First-principles data

| Formula | Space group | Case | Functional | Remark | Top optical phonon [cm-1] | experiment |
|---|---|---|---|---|---|---|
| CdI2-type ZrTe2 | - | - | LDA | without LO-TO splitting | 226 | - |
| Al1 Ti1 | P-6m2 | biaxially strained by +3% in the (0001) plane | MEAM (force field) | without LO-TO splitting | 457 | - |
| Al1 N1 | Fm-3m | +2% axial strain in the [111] direction | PBEsol | without LO-TO splitting | 445 | Al1 N1 (F-43m): highest zone-centre phonon 646 cm⁻¹ (film, infrared spectroscopic ellipsometry) |
| Ag2 Bi1 S3 | P21/c | - | PET-OMat-S (machine-learned potential) | without LO-TO splitting | 319 | - |
| Al2 As2 Ga1 Sb1 | I-4m2 | - | LDA | without LO-TO splitting | 371 | - |
| FeSi-type RuSi | - | under an applied pressure of 6 GPa | PBE | without LO-TO splitting | 446 | - |
| Pt1 Se8 Sn3 | P-3m1 | - | rVV10 | without LO-TO splitting | 229 | - |
| C2 Lu2 O7 | C2/m | - | SevenNet-l3i5 (machine-learned potential) | without LO-TO splitting | 1111 | - |
| ordered Ga0.5Al0.5N | P3m1 | biaxially strained by -2% in the (0001) plane | PBEsol | without LO-TO splitting | 718 | - |
| Pb1 Se1 | P63/mmc | - | r2SCAN | without LO-TO splitting | 121 | - |
| rock-salt NaBr | Fm-3m | - | PBEsol | without LO-TO splitting | 137 | NaBr (Fm-3m): highest zone-centre phonon 135 cm⁻¹ (film, far-infrared transmission) |
| C1 Ge3 Si2 | I-4m2 | - | LDA | without LO-TO splitting | 548 | - |
| MnCoB2 | Amm2 | - | PET-OMat-S (machine-learned potential) | without LO-TO splitting | 703 | - |
| Al2 Co1 Ni1 | P4/mmm | biaxially strained by -1.2% in the (100) plane | PBEsol | without LO-TO splitting | 397 | - |
| antifluorite K2O | - | -0.8% axial strain in the [111] direction | PET-OMAD-S (machine-learned potential) | without LO-TO splitting | 204 | - |
| Mo1 Nb1 | Pm-3m | - | PBE | without LO-TO splitting | 249 | - |
| HfMoN2 | P-6m2 | at 6 GPa | MACE-MPA-0 (machine-learned potential) | without LO-TO splitting | 460 | - |
| BaPb2S3 | P-3m1 | - | PBEsol | without LO-TO splitting | 239 | - |
| Hf1 Mo1 | Cmmm | - | MACE-MPA-0 (machine-learned potential) | without LO-TO splitting | 150 | - |
| fluorite-type CoSi2 | - | uniaxial [111] strain of +1%, laterally clamped | PET-OMAD-S (machine-learned potential) | without LO-TO splitting | 335 | - |
| ordered Sn0.5Ge0.25Si0.25O2 | Pmmm | - | MACE-MPA-0 (machine-learned potential) | without LO-TO splitting | 855 | - |
| C1 Hf1 N1 Ti1 | P4/mmm | +2% biaxial strain in (001), no Poisson relaxation | PBE | without LO-TO splitting | 604 | - |
| Bi1 In1 | Pmmn | biaxially strained by -3% in the (001) plane | PET-OMAD-S (machine-learned potential) | without LO-TO splitting | 119 | - |
| zinc-blende CdS | F-43m | - | PBEsol | without LO-TO splitting | 232 | CdS (F-43m): highest zone-centre phonon 246 cm⁻¹ (film, 4.1 nm, 100 K, in situ resonant Raman) |